Sn₂Zn₂AsP₂Sb in P1
functional: GGA-PBEsol
atomic volume: 24.9 Å³/atom

GaAlPSb in Cm
functional: HSE
atomic volume: 24.5 Å³/atom

PbSnTa₆ in F4₁32
functional: GGA-PBEsol
atomic volume: 18.5 Å³/atom

Ag₂Hf₃ in I4/mmm
functional: GGA-PBEsol
atomic volume: 19.3 Å³/atom

Zn₅S₂SeTe₂ in I4̄m2
functional: GGA-PBEsol
atomic volume: 23.1 Å³/atom

PtNiBa₂Ge₆ in Amm2
functional: MACE-MPA-0 (machine-learned potential)
atomic volume: 21.6 Å³/atom

Ni₂NpGe₂ in I4/mmm
functional: MACE-MPA-0 (machine-learned potential)
remark: not the ground state
atomic volume: 16.2 Å³/atom

Ru₂YGeSi in I4mm
functional: PET-OMat-S (machine-learned potential)
atomic volume: 17.3 Å³/atom

Pt₁₂CrMn₃ in Im3̄m
functional: r²SCAN
atomic volume: 14.9 Å³/atom

Ca2PdPt5Al4 in Cmmm
functional: r²SCAN
atomic volume: 17.6 Å³/atom

GaAlIn₂Se₆ in P1
functional: GGA-PBEsol
atomic volume: 26.5 Å³/atom

IrLaAs₂ in R3̄m
functional: GGA-PBEsol
atomic volume: 20.0 Å³/atom

La4YSe5 in I4/m
functional: r²SCAN
atomic volume: 27.5 Å³/atom

NiAs-type VS in P6₃/mmc
functional: PET-OMat-S (machine-learned potential)
atomic volume: 13.3 Å³/atom
lab value: volume = 14.21 Å³/atom (diffraction)

Zr3Ta3NiGe2 in P-62m
functional: PET-OMat-S (machine-learned potential)
atomic volume: 18.1 Å³/atom

orthorhombic Mo₂C
functional: GGA-PBEsol
atomic volume: 12.2 Å³/atom

In₃YLa₂Se₄S₂ in P1̄
functional: GGA-PBEsol
atomic volume: 28.3 Å³/atom

Cd4ZnS3Se2 in Cm
functional: HSE
atomic volume: 25.6 Å³/atom

BiPO₄ in Cmcm
functional: GGA-PBEsol
atomic volume: 13.3 Å³/atom
lab value: BiPO4 (P21/m): volume = 13.44 Å³/atom (diffraction)

In₂SbAsS₆Se₂ in P1
functional: HSE
atomic volume: 29.3 Å³/atom

ZrSe3 in P21/m
functional: r2SCAN+D3(BJ)
atomic volume: 24.0 Å³/atom
lab value: volume = 23.89 Å³/atom (diffraction)

Pb₃SnNb₂ in Fdd2
functional: PET-MAD-S 1.6 (machine-learned potential)
atomic volume: 23.8 Å³/atom

ZnMg₃O₄ in P4/nmm
functional: r²SCAN
atomic volume: 9.4 Å³/atom

Zr3Nb2TaGe4 in P2/m
functional: GGA-PBEsol
atomic volume: 17.5 Å³/atom

NiCu₂GeS₄ in Fmm2
functional: MACE-MPA-0 (machine-learned potential)
atomic volume: 18.0 Å³/atom

SmPtSi in I41md
functional: r²SCAN
atomic volume: 21.3 Å³/atom

Zn₃Mg₆Sr₂ in P6̄2m
functional: GGA-PBEsol
atomic volume: 25.1 Å³/atom

ZnBi2O4 in C2/m
functional: HSE
atomic volume: 15.2 Å³/atom

VFeSb in P63/mmc
functional: GGA-PBEsol
atomic volume: 14.1 Å³/atom

HfFeNi4 in R3m
functional: HSE
atomic volume: 12.8 Å³/atom

TiZr2TaSe8 in P2/m
functional: DFT-LDA
atomic volume: 22.0 Å³/atom

GaCsBr₄ in Pnma
functional: HSE
atomic volume: 41.2 Å³/atom